Simulation summary

[PBE] GaVC2 (space group P3m1, no. 156): V/N = 12.3 Å³/atom
[PET-MAD-S 1.6 (machine-learned potential)] KLaTiNbO6 (space group F-43m, no. 216), uniaxial [111] strain of +1.6%: V/N = 12.6 Å³/atom
[rev-vdW-DF2] VPt2Se6 (space group P-3m1, no. 164): V/N = 20.8 Å³/atom
[r2SCAN] ScYAl2O6 (space group P-3m1, no. 164): V/N = 11.0 Å³/atom
[PBEsol] In2PAs (space group R3m), +2% uniaxial strain along [11-20]: V/N = 27.0 Å³/atom
[MS2] wurtzite GaP (space group P63mc): V/N = 20.7 Å³/atom [lab value: GaP (F-43m): volume 20.24 Å³/atom (diffraction)]
[PET-OMAD-S+D3(BJ) (machine-learned potential)] rhombohedral perovskite lanthanum gallate, -1.2% isotropic strain within the (0001) plane: V/N = 11.5 Å³/atom [lab value: unstrained LaGaO3 (R-3c): volume 11.91 Å³/atom (diffraction)]
[revTPSS] tetragonal perovskite PTO, +0.8% isotropic strain within the (001) plane: V/N = 12.5 Å³/atom [lab value: unstrained PbTiO3 (P4mm): volume 12.67 Å³/atom (158 K, diffraction)]